{"formula": "SrCa3F8", "sg": "Pm-3m", "xc": "PBE0@PBE", "calculated electronic band gap [eV]": 10.13}
{"formula": "famatinite Cu3SbS4", "case": "+0.75% shear deformation between [110] and [001]", "xc": "vdW-DF2", "electronic DOS in a window of about ±0.2 eV centered on the Fermi energy [states/eV per atom]": 0.521, "energy difference ΔE with respect to the unstrained lattice [meV atom⁻¹]": 0.079, "shear stress [GPa]": 0.158}
{"formula": "lead titanium oxide", "sg": "P4mm, tetragonal", "case": "(001)-plane biaxial strain: +2%", "xc": "optB88-vdW", "energy difference ΔE with respect to the unstrained lattice [meV atom⁻¹]": 4.858, "mean in-plane normal stress in the tension-positive convention [GPa]": 3.304}
{"formula": "InAlPSb", "sg": "P3m1, trigonal", "xc": "r²SCAN", "hole effective mass mh* harmonically averaged over directions [m_e]": 0.219}
{"formula": "CsRb2Cl3", "sg": "P-3m1, trigonal", "xc": "PBEsol", "transverse elastic wave velocity in the polycrystal [km s⁻¹]": 1.707, "Debye characteristic temperature from elastic data [K]": 180.0}
{"formula": "rock-salt HfN", "sg": "Fm-3m", "xc": "r²SCAN", "cell volume per atom [Å³/atom]": 11.6, "experiment": "volume 11.53 Å³/atom (diffraction)"}
{"formula": "zinc-blende cadmium selenide", "case": "(111)-plane biaxial strain: +1.6%", "xc": "rSCAN", "hole effective mass mh* harmonically averaged over directions [m_e]": 0.243, "experiment": "unstrained CdSe (P63mc): hole mass 0.6 m_e (density-of-states)"}
{"formula": "Rh3Cu", "sg": "P-6m2, hexagonal", "xc": "PBE", "cell volume per atom [Å³/atom]": 13.8}
{"formula": "hcp yttrium", "sg": "P6_3/mmc, hexagonal", "xc": "AM05", "electronic DOS in a window of about ±0.2 eV centered on the Fermi energy [states/eV per atom]": 1.927, "average band velocity magnitude at EF [10⁵ m/s]": 2.819, "polarization-averaged intraband plasma energy [eV]": 4.102, "Drude plasma frequency for light polarized in the basal plane [eV]": 3.441, "c-axis Drude plasma frequency [eV]": 5.176, "direction-averaged ρλ [10⁻¹⁶ Ω m²]": 10.17}
{"formula": "diyttrium carbide", "sg": "R-3m, rhombohedral", "case": "(0001)-plane biaxial strain: -2%", "xc": "PET-MAD-S 1.6 (machine-learned potential)", "cell volume per atom [Å³/atom]": 22.6, "experiment": "unstrained Y2C (R-3m): volume 22.71 Å³/atom (diffraction)"}
{"formula": "ScAlN2", "sg": "R3m, rhombohedral", "xc": "PBEsol", "remark": "without LO-TO splitting", "highest-frequency Γ mode without LO–TO splitting [cm-1]": 686}
{"formula": "TiSiSe", "sg": "P4/nmm, tetragonal", "xc": "PET-OMAD-S (machine-learned potential)", "stiffness matrix element C44 [GPa]": 86.18, "ν_VRH": 0.227, "polycrystalline longitudinal sound velocity [km s⁻¹]": 6.375, "transverse elastic wave velocity in the polycrystal [km s⁻¹]": 3.791, "Debye characteristic temperature from elastic data [K]": 498.9}
{"formula": "ScInN2", "sg": "P4/mmm, tetragonal", "case": "at a pressure of 6 GPa", "xc": "SCAN", "remark": "doubtful", "hole effective mass mh* harmonically averaged over directions [m_e]": 0.506}
{"formula": "MgBe7", "sg": "P-6m2", "xc": "PBE", "cell volume per atom [Å³/atom]": 9.6}
{"formula": "Ta2WCu", "sg": "P4/mmm, tetragonal", "xc": "PBEsol", "B0 [GPa]": 225}
{"formula": "GaBP2", "sg": "P3m1, trigonal", "case": "(0001)-plane biaxial strain: +2%", "xc": "PBE", "cell volume per atom [Å³/atom]": 16.7}
{"formula": "BeZnS2", "sg": "R3m, rhombohedral", "xc": "PBEsol", "B0 [GPa]": 86}
{"formula": "Zr2RuN", "sg": "P6_3/mmc, hexagonal", "xc": "r²SCAN", "cell volume per atom [Å³/atom]": 15.2}
{"formula": "GaAl2PSb2", "sg": "P3m1, trigonal", "case": "keeping the GaAl2PAs2 lattice", "xc": "PBEsol", "electronic DOS in a window of about ±0.2 eV centered on the Fermi energy [states/eV per atom]": 0.075}
{"formula": "zinc-blende GaSb", "sg": "F-43m", "case": "at 1 GPa", "xc": "PBEsol", "arithmetic mean of the Voigt and Reuss shear moduli [GPa]": 32.38, "aggregate Young's modulus Y (VRH) [GPa]": 81.70, "stiffness matrix element C11 [GPa]": 87.00, "stiffness matrix element C12 [GPa]": 42.17, "stiffness matrix element C44 [GPa]": 41.44, "experiment": "GaSb (F-43m) at ambient pressure: shear modulus 34.2 GPa (isotropic average of measured elastic constants), Young's modulus 85 GPa (polycrystal, 298 K), C11 89.7 GPa (single crystal, 298 K, adiabatic); GaSb (cubic, F-43m) at ambient pressure: C12 40.33 GPa (single crystal, 298 K); GaSb (zincblende, F-43m) at ambient pressure: C44 43.3 GPa (single crystal)"}
{"formula": "Ga3AlSb4", "sg": "P-43m, cubic", "xc": "GW (G₀W₀@PBEsol)", "calculated smallest valence-to-conduction band gap at the same k-point [eV]": 0.941}
{"formula": "alpha-quartz silicon dioxide", "sg": "P3_121, trigonal", "case": "(0001)-plane biaxial strain: -2.4%", "xc": "PET-OMAD-S (machine-learned potential)", "lattice thermal conductivity (κxx + κyy + κzz)/3 at 300 K [W/mK]": 8.074, "lattice contribution to the thermal conductivity normal to the c axis at 300 K [W/mK]": 5.646, "c-axis phonon thermal conductivity κph at T = 300 K [W/mK]": 12.93, "κl,avg (300 K, no isotope scattering) [W/mK]": 8.094, "experiment": "unstrained SiO2 (quartz, P3121): thermal conductivity 9 W/(m K), thermal conductivity 6.23 W/(m K) (single crystal, in the basal plane, 300 K), thermal conductivity 13 W/(m K) (single crystal, along c, approximate value)"}
{"formula": "B3 aluminum arsenide", "case": "-2% [111] uniaxial strain", "xc": "PET-OMat-S (machine-learned potential)", "energy difference ΔE with respect to the unstrained lattice [meV atom⁻¹]": 3.608, "tension-positive uniaxial stress [GPa]": -2.463}
{"formula": "strontium dicarbide-I", "xc": "PBEsol", "cell volume per atom [Å³/atom]": 18.4, "experiment": "volume 19.09 Å³/atom (diffraction)"}
{"formula": "IrO2", "sg": "P42/mnm", "case": "at 3 GPa", "xc": "PBEsol+SOC", "electronic DOS in a window of about ±0.2 eV centered on the Fermi energy [states/eV per atom]": 0.446}
{"formula": "LaZn5", "sg": "P6/mmm, hexagonal", "xc": "LDA", "electronic DOS in a window of about ±0.2 eV centered on the Fermi energy [states/eV per atom]": 0.381}
{"formula": "fluorite-type AuIn2", "xc": "r²SCAN", "intrinsic resistivity at 300 K [micro-ohm cm]": 7.9, "experiment": "resistivity 6.3 μΩ cm (273 K)"}
{"formula": "InBNAs", "sg": "R3m, rhombohedral", "xc": "LDA", "formation energy per atom [eV/atom]": -0.21}
{"formula": "K2PdC2", "sg": "P-3m1, trigonal", "xc": "GLLB-SC", "calculated smallest valence-to-conduction band gap at the same k-point [eV]": 3.221, "experiment": "smallest direct gap 2.55 eV (powder, diffuse reflectance)"}
{"formula": "Pb4TeS3", "sg": "Pm-3m", "xc": "LDA", "cell volume per atom [Å³/atom]": 26.5}
{"formula": "mercuric telluride", "sg": "F-43m, cubic", "case": "keeping the CdTe lattice", "xc": "PBEsol", "mean nearest-neighbour distance [Å]": 2.812, "⟨dNN⟩ (Hg site, 4-fold coordination) [Å]": 2.812}
{"formula": "VMoN2", "sg": "Imm2, orthorhombic", "xc": "PET-OMat-S (machine-learned potential)", "remark": "without LO-TO splitting", "highest-frequency Γ mode without LO–TO splitting [cm-1]": 640}